When SO3 (Pna21) is measured, the volume is 14.34 Å³/atom (diffraction). At the PET-MAD-S 1.6 (machine-learned potential) level, SO$_3$ [R$\bar{3}$c] shows a volume of 7.6 Å³/atom.
In experiments on GdPd3B (Pm-3m), the volume is 14.25 Å³/atom (diffraction). According to HISS, GdPd3B [Pm-3m] has a volume of 16.0 Å³/atom.
According to PBEsol, ordered Ga$_{0.5}$Al$_{1.5}$BN$_3$ [P3m1] (under 5 GPa) has a volume of 8.9 Å³/atom.
Experimentally, unstrained SrSnO3 (Pnma) has a volume of 13.07 Å³/atom (diffraction). At the r²SCAN level, tetragonal SrSnO$_3$ [I4/mcm] ((001) in-plane biaxial strain of +3%) shows a volume of 13.9 Å³/atom.
According to PBEsol, Ni3CuSn3 [Cm] has a volume of 16.1 Å³/atom.
At the r²SCAN level, Ga$_4$NP$_3$ [P3m1] (under 3 GPa) shows a volume of 17.5 Å³/atom.
As measured, Li2O (Fm-3m) at ambient pressure has a volume of 8.18 Å³/atom (diffraction). According to r²SCAN, anticotunnite Li$_2$O (under 12 GPa) has a volume of 6.8 Å³/atom.
According to HSE06, CrPt4AuP [P4/mmm] has a volume of 15.4 Å³/atom.